Simulation summary

We ran hybrid DFT (HSE06) on the (100) facet of Pt$_{2}$CuGa (I4/mmm) (7.9 Å film) and found that its E$_{vac}$ − E$_{F}$ is 4.88 eV.
When an Au$_\text{Mg}$ center (site 2 of 2) in clinopyroxene magnesium metagermanate (C2/c) (25% Au) is calculated with DFT (PBEsol) (remark: doubtful), the theoretical largest eigenvalue gap in the neighborhood of the Fermi level is 0.795 eV. As measured, undoped MgGeO3 (Pbca) has an optical gap of 5.68 eV (polycrystal, 295 K, diffuse reflectance).
When Rh2NdGe2 (I4/mmm) is calculated with DFT (r2SCAN), the density of states within about 0.2 eV of the Fermi energy is 0.798 states/eV per atom, the degree of spin polarisation around E$_{F}$ is 47.43 % and the highest spin magnetic moment among all atomic sites is 2.846 μB. As measured, it has an ordered moment of 3.02 μB (for Nd).
We ran DFT (r2SCAN) on an Ag$_\text{Rh}^{×}$ center in Mg$_{4}$Rh$_{2}$Ag$_{3}$ (P$\bar{3}$m1) (36-atom cell, from the pure elements) and found that its defect formation enthalpy ΔH$_{f}$ is 0.63 eV.
We ran DFT (r2SCAN) on the (11-20) surface of WMoGe2 (P-6m2) (6.3 Å film) and found that its surface energy γ is 2.19 J/m².
When Y3Ru2Zn (P4/mmm) is calculated with DFT (r2SCAN), the mean atomic volume is 20.7 Å³/atom.
We ran DFT (PBEsol) on Se substituting for As (next to 1 As and 5 In) in InGaAs2 (Amm2) (1 in 24) and found that its cell parameter a is 16.73 Å, its lattice constant b is 5.492 Å, its c lattice constant is 5.552 Å, its average distance from the dopant site to its 6 nearest neighbors is 2.817 Å and its atomic volume change ΔΩ/Ω$_{0}$ is 0.797 %.
When a neutral Pd vacancy in CaY2Pd (P4/mmm) (32-atom cell) is calculated with r2SCAN+rVV10, the density of states within about 0.4 eV of the Fermi energy is 0.998 states/eV per atom.